DFT results

Calculations on CaMg7O8 (P3m1, #156) with DFT (PBEsol) (remark: doubtful) yield an a-axis lattice constant of 6.755 Å and a c-axis length of 5.031 Å. Calculations on ordered Ga0.5Al0.5N (P3m1, #156) with DFT (PBEsol) yield a calculated min. direct gap of 2.838 eV. With DFT (PBEsol), we obtain for Fr2AgAsCl6 (Fm-3m, #225) (under biaxial strain of -2.4% in the (001) plane) a calculated bandgap of 0.87 eV. Calculations on EuInAlGe2 (P3m1) with PET-OMat-S (machine-learned potential) yield a V/N of 24.4 Å^3/atom. Calculations on 2H-WSe2 (P63/mmc) (-1% uniaxial strain along [0001]) with rev-vdW-DF2 yield a V/N of 20.4 Å^3/atom. Measurements on unstrained WSe2 (P63/mmc) find a volume of 20.26 Å³/atom (diffraction). Calculations on MgTi2CSn (P4/mmm, #123) with SevenNet-0 (machine-learned potential) yield a highest zone-center phonon frequency of the computed cell of 535.9 cm-1. With PET-OMAD-S (machine-learned potential), we obtain for dolomite CaMgC2O6 (R-3, #148) (uniaxial strain ε = +0.5% along [0001]) an energy difference ΔE with respect to the unstrained lattice of 0.072 meV/atom and an applied uniaxial stress (σ > 0 for tension) of 0.416 GPa. Calculations on CaCdH2O2F2 (Pm, #6) with PBEsol+D3(BJ) (remark: doubtful: it includes the strain energy of another functional's geometry) yield an enthalpy of formation of -2.13 eV per atom. Calculations on Hf2CS (R-3m, #166) with HSE06 hybrid DFT yield a mean density of states in a window of roughly ±0.2 eV centred on EF of 0.247 states/eV per atom and a ⟨vF⟩ of 4.748 10⁵ m/s. With DFT (PBEsol), we obtain for RbBa2TaO5 (Immm) (-1.6% biaxial strain in the (010) plane) a wavenumber of the lowest-lying optical phonon at the Brillouin zone centre (negative if imaginary) of 54.66 cm-1, a mean clamped-ion dielectric constant of 4.244 and a static refractive index n(0) averaged over directions of 2.060. Calculations on Pd2AgSn (Fm-3m, #225) with MACE-MPA-0 (machine-learned potential) (remark: without LO-TO splitting) yield a highest-frequency Γ mode without LO–TO splitting of 137 cm-1. Calculations on Mg2Y3Lu (P4/mmm) with HSE06 hybrid DFT yield a wavenumber of the lowest-lying optical phonon at the Brillouin zone centre (negative if imaginary) of 48.00 cm-1. With r2SCAN meta-GGA, we obtain for Sc3P2Se (Immm, #71) (constrained to the Sc3As2Se lattice) a mean density of states in a window of roughly ±0.2 eV centred on EF of 0.320 states/eV per atom. With rVV10, we obtain for BiSb3STe5 (Pm) a bulk modulus of 31 GPa. Calculations on AgAlGeSe2S2 (C2, #5) with r2SCAN+D3(BJ) (remark: doubtful) yield a harmonic mean of the directional hole effective masses of 1.185 m0. With DD-r2SCANH, we obtain for AlGaSi2O6 (P31m, #157) a calculated bandgap of 7.00 eV. Calculations on Nb2TiAlC2 (P63mc, #186) with DFT (PBEsol) yield a wavenumber of the lowest-lying optical phonon at the Brillouin zone centre (negative if imaginary) of 66.96 cm-1, a basal-plane ρe-ph at 300 K of 19.46 uOhm cm, a phonon-limited electrical resistivity ρc at 300 K of 41.99 uOhm cm, an electron-phonon coupling strength λ of 0.251 and an average distance an electron travels between collisions at 300 K of 8.951 nm. With r2SCAN+SOC, we obtain for BaRh2Sn (R-3m) (-0.75% uniaxial strain along [0001]) a mean density of states in a window of roughly ±0.2 eV centred on EF of 0.682 states/eV per atom, a ⟨vF⟩ of 4.436 10⁵ m/s, an energy difference ΔE with respect to the unstrained lattice of 0.394 meV/atom and an applied uniaxial stress (σ > 0 for tension) of -0.640 GPa. Calculations on CaNiCuSi (P63mc, #186) with DFT (PBEsol) yield a mean density of states in a window of roughly ±0.2 eV centred on EF of 0.411 states/eV per atom, a Voigt–Reuss–Hill shear modulus of 44.49 GPa, a Young's modulus (Voigt–Reuss–Hill average) of 113.0 GPa, an elastic stiffness constant C11 of 210.3 GPa, an elastic stiffness constant C12 of 77.02 GPa and an elastic stiffness constant C13 of 26.61 GPa. With DFT (PBEsol), we obtain for NaRuF6 (R-3, #148) (under biaxial strain of +0.5% in the (0001) plane) (remark: doubtful: it relaxed to a cell whose proportions differ from the given one's by over 8%) a wavenumber of the lowest-lying optical phonon at the Brillouin zone centre (negative if imaginary) of 40.22 cm-1. With r2SCAN meta-GGA, we obtain for MgYPt2 (Fm-3m) an enthalpy of formation of -1.07 eV per atom. With HSE06 hybrid DFT, we obtain for LaCuZnGa2 (I-4m2) a wavenumber of the lowest-lying optical phonon at the Brillouin zone centre (negative if imaginary) of 58.17 cm-1. Calculations on MgCd4Te2Se3 (P1, #1) with DD-RSH-CAM yield a calculated min. direct gap of 2.032 eV. Calculations on CaFe2Si2 (I4/mmm, #139) (uniaxial strain ε = +1% along [100]) with HSE12 (remark: doubtful) yield a V/N of 17.3 Å^3/atom. Calculations on Sr3Y4O9 (R3, #146) with BLYP (remark: doubtful) yield a harmonic mean of the directional hole effective masses of 1.924 m0. With DFT (PBEsol), we obtain for K2Mg3PbP4 (C222, #21) an enthalpy of formation of -0.40 eV per atom. With DFT-LDA, we obtain for NaRa2O6Cl (Fm-3m, #225) (remark: doubtful: it includes the strain energy of another functional's geometry) an enthalpy of formation of -1.61 eV per atom. Calculations on B2NP (I-42d) (-2.4% biaxial strain in the (001) plane) with DFT (PBEsol) yield a V/N of 8.2 Å^3/atom. With GW (G0W0 from HSE06), we obtain for AlN (F-43m, #216) a calculated min. direct gap of 6.489 eV. When AlN (F-43m) is measured, the smallest direct gap is 5.93 eV (film, spectroscopic ellipsometry). With r2SCAN+D4, we obtain for Mg2CdZnTe4 (I-4, #82) a V/N of 32.4 Å^3/atom. With PBEsol+U, we obtain for MgZn5S3Se3 (P3m1, #156) a V/N of 20.9 Å^3/atom. Calculations on TaB (Cmcm, #63) (uniaxial strain ε = -0.75% along [001]) with mTASK yield a mean density of states in a window of roughly ±0.2 eV centred on EF of 0.190 states/eV per atom and a ⟨vF⟩ of 7.224 10⁵ m/s.